Calculated properties

LDA gives monoclinic Ge1 Si3 Ti1 Zr1 [C2] a calculated band gap of 0.00 eV.

GGA-PBE gives Ta2IrAl [Pmmm] (on the lattice of Ta2CuAl) a calculated band gap of 0.00 eV.

WC gives B2 TiZn [Pm-3m] (+1.6% biaxial strain in the (001) plane, other dimensions held) a calculated band gap of 0.00 eV.

GW (G₀W₀@LDA) predicts that trigonal Ga1 N3 Sc1 Y1 [P3m1] (on the lattice of YScInN3) has a calculated band gap of 1.92 eV.

GGA-PBEsol gives tetragonal C1 N2 Sr6 Te1 [P4/mmm] (at 2 GPa) (remark: doubtful: the gap is so narrow that the bands may be crossed or inverted) a calculated band gap of 0.09 eV.

r2SCAN+D4 predicts that orthorhombic Cu1 O3 Si1 [Pmn21] (at 1.5 GPa) has a calculated band gap of 0.00 eV. Experiment gives Cu1 O3 Si1 (dehydrated dioptase, R-3) at ambient pressure a band gap of 3.52 eV (powder, 300 K, UV-VIS reflectance).

AM05 gives tetragonal perovskite BaTiO3 (at 8 GPa) a calculated band gap of 1.88 eV. As measured, BaTiO3 (tetragonal, P4mm) at ambient pressure has a band gap of 3.3 eV.

r²SCAN gives hexagonal As1 Co1 Rh1 [P-62m] (at 6 GPa) a calculated band gap of 0.00 eV.

HSE gives ScCuSTe [Pmm2] (-3% uniaxial strain along [001]) (remark: doubtful: the gap is so narrow that the bands may be crossed or inverted) a calculated band gap of 0.13 eV.

GW (G₀W₀@PBE) gives CuAu-I GaAlAs2 (+3% uniaxial strain along [100]) a calculated band gap of 1.56 eV.

HSE predicts that trigonal Cd1 Mg2 O4 Zn1 [P3m1] (P3m1 order with 20% unlike pairs) has a calculated band gap of 2.22 eV.

GLLB-SC gives Sr2SnTiO6 [Fm-3m] (at 10 GPa) a calculated band gap of 5.89 eV.

PBE0@PBE predicts that orthorhombic Ga1 In2 N3 [Cmc21] has a calculated band gap of 1.70 eV.

GW (G₀W₀@PBE) predicts that tetragonal Nb1 O4 Sc1 [P-4m2] has a calculated band gap of 3.03 eV. In experiments on Nb1 O4 Sc1 (monoclinic wolframite-type, P2/c), the band gap is 4.8 eV (powder, UV-vis diffuse reflectance).

HSE gives a 2D sheet of Br2 Ni1 a calculated band gap of 3.26 eV.

LAK gives SrPbH4 [P-6m2] a calculated band gap of 0.00 eV.

PW91 predicts that L12 AuAg3 [Pm-3m] has a calculated band gap of 0.00 eV.

PW91 predicts that orthorhombic Co1 Fe6 Pd1 [Amm2] has a calculated band gap of 0.00 eV.

GGA-PBEsol predicts that orthorhombic Mo1 Si4 Ti1 [Amm2] (-2.4% biaxial strain in the (100) plane) has a calculated band gap of 0.00 eV.

WC predicts that trigonal Al1 Ga5 N6 [P31m] has a calculated band gap of 2.11 eV.

GGA-PBE predicts that tetragonal Ru3 Ta1 W4 [P4/mmm] has a calculated band gap of 0.00 eV.

GGA-PBE predicts that monoclinic Hf1 Si4 Ti3 [Pm] (-1% biaxial strain in the (001) plane) has a calculated band gap of 0.00 eV.

WC gives cubic perovskite BaZrO3 (at 8 GPa, started as Pm-3m) a calculated band gap of 3.24 eV. When BaZrO3 (cubic perovskite, Pm-3m) at ambient pressure is measured, the band gap is 5.3 eV.

HSE06@PBE gives rock-salt CsCl [Fm-3m] a calculated band gap of 6.27 eV. Measurements on CsCl (Pm-3m) find a band gap of 8.2 eV.